DFT-HSE06 predicts that a neutral Cr vacancy (site 2 of 2) in ScCr2AlS6 [R3] (30-atom cell) has a computed widest band gap in the vicinity of the Fermi level of 1.048 eV, a computed energy separation between the highest filled and lowest empty states of 0.000 eV, a cell spin magnetic moment of 12 μ_B and a largest local magnetic moment (spin contribution) of 3.066 μ_B.
DFT (LDA) predicts that GeCu<sub>2</sub>O<sub>4</sub> [C2/c] (remark: doubtful) has a computed widest band gap in the vicinity of the Fermi level of 0.713 eV.
DFT-HSE06 gives an antimony dopant on a sulfur site in Al<sub>2</sub>SSe<sub>2</sub> [I4<sub>1</sub>md] (on 1 of 6 sublattice sites) (remark: doubtful) a computed widest band gap in the vicinity of the Fermi level of 1.490 eV.
DFT-HSE06 predicts that a neutral In interstitial in MgCdIn4O8 [R3m] (28-atom cell) has a computed widest band gap in the vicinity of the Fermi level of 0.764 eV and a computed energy separation between the highest filled and lowest empty states of 0.000 eV.
DFT-HSE06 predicts that a gold dopant on a palladium site in CsPdCl<sub>3</sub> [Ibam] (on 1 of 8 sublattice sites) (remark: doubtful) has a computed widest band gap in the vicinity of the Fermi level of 1.794 eV.
GW (G₀W₀@r2SCAN) gives a cadmium dopant on a zinc site in Zn<sub>2</sub>Ti<sub>3</sub>O<sub>8</sub> [C2/m] (on 1 of 4 sublattice sites) a computed widest band gap in the vicinity of the Fermi level of 4.303 eV and a computed energy separation between the highest filled and lowest empty states of 4.303 eV.
DFT-HSE06 predicts that Sn<sub>2</sub>Ge<sub>4</sub>SeTe<sub>5</sub> [P3m1] has a computed widest band gap in the vicinity of the Fermi level of 0.591 eV and a computed energy separation between the highest filled and lowest empty states of 0.591 eV.
DFT-HSE06 predicts that a sodium dopant on a calcium site in CaAgTaS<sub>4</sub> [Cmcm] (on 1 of 4 sublattice sites) has a computed widest band gap in the vicinity of the Fermi level of 2.683 eV and a computed energy separation between the highest filled and lowest empty states of 0.000 eV.
DFT-HSE06 gives a bismuth dopant on a tungsten site in tungstic oxide [P4/nmm] (x_Bi = 25%) a computed widest band gap in the vicinity of the Fermi level of 2.307 eV and a computed energy separation between the highest filled and lowest empty states of 0.000 eV. In the lab, undoped WO3 (P21/c) shows a band gap of 2.8 eV (approximate).
DFT-HSE06 predicts that a sheet of Hf<sub>3</sub>S<sub>4</sub>Se<sub>2</sub> has a computed widest band gap in the vicinity of the Fermi level of 1.824 eV and a computed energy separation between the highest filled and lowest empty states of 1.824 eV.
DD-r2SCANH gives a neutral rubidium-site vacancy (site 1 of 2) in Rb<sub>2</sub>KTlBr<sub>4</sub> [P2/m] (periodic cell with 32 atoms) a computed widest band gap in the vicinity of the Fermi level of 4.079 eV, a cell spin magnetic moment of 1 μ_B and a largest local magnetic moment (spin contribution) of 0.148 μ_B.
DFT-HSE06 gives a neutral Zn vacancy (site 3 of 3) in Be2HgZn3Te6 [Cm] (36-atom cell) (remark: doubtful: the run may have ended in a false, metastable or unconverged electronic or spin state) a computed widest band gap in the vicinity of the Fermi level of 1.752 eV and a computed energy separation between the highest filled and lowest empty states of 0.000 eV.
DFT-PBEsol predicts that Lu substituting for Mo in scheelite-type CaMoO4 [I41/a] (25% Lu) has a computed widest band gap in the vicinity of the Fermi level of 2.471 eV and a computed energy separation between the highest filled and lowest empty states of 0.156 eV. Measurements on undoped CaMoO4 (I41/a) find a band gap of 4.76 eV (single crystal, optical absorption edge).
HSE12 predicts that K<sub>7</sub>TaAs<sub>4</sub> [Pmn2<sub>1</sub>] has a computed widest band gap in the vicinity of the Fermi level of 2.054 eV and a computed energy separation between the highest filled and lowest empty states of 2.054 eV. In the lab, K7TaAs4 (Pmn21) shows a band gap of 1.8 eV.
DFT-HSE06 gives a tantalum dopant on a zirconium site in SrLa<sub>2</sub>ZrO<sub>6</sub> [R3] (on 1 of 4 sublattice sites) a computed widest band gap in the vicinity of the Fermi level of 4.352 eV, a computed energy separation between the highest filled and lowest empty states of 1.323 eV, a cell spin magnetic moment of 1 μ_B and a largest local magnetic moment (spin contribution) of 0.385 μ_B.
DD-r2SCANH gives LiMgN [F-43m] a computed widest band gap in the vicinity of the Fermi level of 4.433 eV and a computed energy separation between the highest filled and lowest empty states of 4.433 eV. Measurements on LiMgN (alloy, Fm-3m) find a band gap of 3.3 eV.
DFT (LDA) predicts that Se substituting for S (next to 4 Ag and 2 Y) in CaYAgS3 [C2/m] (1 in 18) has a computed widest band gap in the vicinity of the Fermi level of 0.493 eV and a computed energy separation between the highest filled and lowest empty states of 0.493 eV.
HISS predicts that a neutral silicon-site vacancy in Zn<sub>2</sub>SnSi<sub>2</sub>O<sub>8</sub> [C2/m] (periodic cell with 26 atoms) (remark: doubtful: the run may have ended in a false, metastable or unconverged electronic or spin state) has a computed widest band gap in the vicinity of the Fermi level of 1.332 eV and a computed energy separation between the highest filled and lowest empty states of 0.000 eV.
HSE12s predicts that ordered Cd<sub>0.5</sub>Hg<sub>0.5</sub>S<sub>0.5</sub>Se<sub>0.5</sub> [Pm] has a computed widest band gap in the vicinity of the Fermi level of 0.927 eV and a computed energy separation between the highest filled and lowest empty states of 0.927 eV.
DFT-PBEsol gives neutral antisite tin on the zinc sublattice (site 1 of 2) in ordered ZnSn<sub>0.5</sub>Si<sub>0.5</sub>N<sub>2</sub> [I-4] (periodic cell with 40 atoms) a computed widest band gap in the vicinity of the Fermi level of 1.183 eV and a computed energy separation between the highest filled and lowest empty states of 0.000 eV.
DD-PBE0 gives Mo substituting for Zn in ZnTe [P6422] (1 in 12) a computed widest band gap in the vicinity of the Fermi level of 0.761 eV, a computed energy separation between the highest filled and lowest empty states of 0.761 eV, a cell spin magnetic moment of 2 μ_B and a largest local magnetic moment (spin contribution) of 1.708 μ_B. Measurements on undoped ZnTe (F-43m) find a band gap of 2.26 eV.
DFT-HSE06 gives a zirconium dopant on a tantalum site in ordered LiTa<sub>0.5</sub>Nb<sub>0.5</sub>O<sub>3</sub> [R3] (on 1 of 4 sublattice sites) a computed widest band gap in the vicinity of the Fermi level of 4.627 eV, a computed energy separation between the highest filled and lowest empty states of 0.000 eV, a cell spin magnetic moment of 1 μ_B and a largest local magnetic moment (spin contribution) of 0.126 μ_B.
PBEsol+D3(BJ) gives a neutral selenium-site vacancy (site 1 of 4) in Sb<sub>6</sub>S<sub>2</sub>Se<sub>4</sub>Te<sub>3</sub> [P1] (periodic cell with 30 atoms) a computed widest band gap in the vicinity of the Fermi level of 0.354 eV and a computed energy separation between the highest filled and lowest empty states of 0.354 eV.
r2SCAN0 gives a manganese dopant on a silicon site in B20 ruthenium monosilicide (on 1 of 16 sublattice sites) (remark: doubtful) a computed widest band gap in the vicinity of the Fermi level of 0.917 eV and a computed energy separation between the highest filled and lowest empty states of 0.917 eV. As measured, undoped RuSi (P213) has a band gap of 0.31 eV (activated resistivity).
DFT-HSE06 gives a niobium dopant on a tungsten site in a sheet of ordered W<sub>0.5</sub>Mo<sub>0.5</sub>S<sub>0.5</sub>Se<sub>1.5</sub> (on 1 of 6 sublattice sites) (remark: doubtful: the k-mesh, or the interpolation on it, may be too coarse) a computed widest band gap in the vicinity of the Fermi level of 1.906 eV.
DFT-PBEsol gives a magnesium dopant on a lithium site in lithium orthotantalate [I-43m] (on 1 of 12 sublattice sites) (remark: doubtful: the moment doesn't fit the electron count, so bands are partly filled on this k-mesh) a computed widest band gap in the vicinity of the Fermi level of 3.916 eV and a computed energy separation between the highest filled and lowest empty states of 0.000 eV. In the lab, undoped Li3TaO4 (alloy, Fm-3m) shows a band gap of 4.65 eV.
M05 gives an iodine dopant on a selenium site in RbCrSe<sub>2</sub> [P-3m1] (on 1 of 18 sublattice sites) (remark: doubtful) a computed widest band gap in the vicinity of the Fermi level of 1.256 eV and a computed energy separation between the highest filled and lowest empty states of 1.256 eV.
DFT-HSE06 predicts that Lu substituting for Tb in Ba3Tb2O5Cl2 [I4/mmm] (1 in 4) (remark: doubtful) has a computed widest band gap in the vicinity of the Fermi level of 3.612 eV and a computed energy separation between the highest filled and lowest empty states of 3.612 eV.
DFT-HSE06 predicts that a mercury dopant on a cadmium site (next to 3 S and 1 Te) in Cd<sub>2</sub>Zn<sub>4</sub>S<sub>3</sub>Te<sub>3</sub> [P3m1] (on 1 of 8 sublattice sites) has a computed widest band gap in the vicinity of the Fermi level of 0.740 eV and a computed energy separation between the highest filled and lowest empty states of 0.740 eV.
DFT (LDA) predicts that a copper dopant on a magnesium site in Mg<sub>2</sub>GaPN<sub>4</sub> [Pmn2<sub>1</sub>] (x_Cu = 12.5%) has a computed widest band gap in the vicinity of the Fermi level of 1.981 eV and a computed energy separation between the highest filled and lowest empty states of 0.220 eV.
GW (G₀W₀@PBEsol) predicts that a neutral Se vacancy in GeSeTe [C2] (36-atom cell) has a computed widest band gap in the vicinity of the Fermi level of 1.028 eV and a computed energy separation between the highest filled and lowest empty states of 1.028 eV.
r2SCAN0 predicts that wurtzite gallium(III) nitride has a computed widest band gap in the vicinity of the Fermi level of 4.160 eV and a computed energy separation between the highest filled and lowest empty states of 4.160 eV. As measured, it has a band gap of 3.44 eV (2H, direct).